Calculated properties

barium copper tin selenide (BaCu2SnSe4) [Ama2] by hybrid DFT (HSE06) → computed Eg^dir 1.53 eV, computed band gap with SOC 1.46 eV [observed: optical gap 1.72 eV (roughly, at an unstated temperature), band gap 1.8 eV]
ZnNiSi2O6 [C2/c] by r2SCANh → computed Eg^dir 4.84 eV, theoretical density 4.30 g/cc, energy relative to the most stable decomposition products 14 meV atom⁻¹
Zn3WN4 [Pmn21] by HSEsol → computed Eg^dir 4.13 eV, theoretical density 7.56 g/cc, energy relative to the most stable decomposition products -130 meV atom⁻¹
NaYMo2O8 [I-4] by hybrid DFT (HSE06) → computed Eg^dir 4.69 eV, computed band gap with SOC 4.66 eV
LiSrGaN2 [P21/c] by hybrid DFT (HSE06) → computed Eg^dir 3.06 eV, computed band gap with SOC 3.05 eV
rock-salt burnt lime by DFT (r2SCAN) → computed Eg^dir 4.58 eV [observed: smallest direct gap 6.88 eV (NaCl type, single crystal, 2 K, direct gap at X point)]
Al3BC3 [P63/mmc] by hybrid DFT (HSE06) → computed Eg^dir 3.23 eV, theoretical density 2.67 g/cc, energy relative to the most stable decomposition products 6 meV atom⁻¹ [observed: Al3BC3 (phase not stated): density 2.58 g/cm³ (ceramic)]
As16S17 [P2] by hybrid DFT (HSE06) → computed Eg^dir 2.51 eV
KNdTe4 [P4/nbm] by hybrid DFT (HSE06) (remark: 4f levels left out) → computed Eg^dir 1.57 eV, computed band gap with SOC 0.74 eV
CsCuO [I4/mmm] by hybrid DFT (HSE06) → computed Eg^dir 2.48 eV, computed band gap with SOC 2.48 eV, theoretical density 4.70 g/cc, energy relative to the most stable decomposition products 6 meV atom⁻¹
Ca6HfO8 [Fm-3m] by hybrid DFT (HSE06) → computed Eg^dir 5.85 eV, computed band gap with SOC 5.80 eV, theoretical density 4.19 g/cc, energy relative to the most stable decomposition products 3 meV atom⁻¹
cubic lead(II) titanate [Pm-3m] by hybrid DFT (HSE06) → computed Eg^dir 2.73 eV